Benchmark for Hg4As2O7 (Pnma)

Volume
- calculated, DFT-r2SCAN: 17.36 Å³/atom
- lab: 16.95 Å³/atom (diffraction)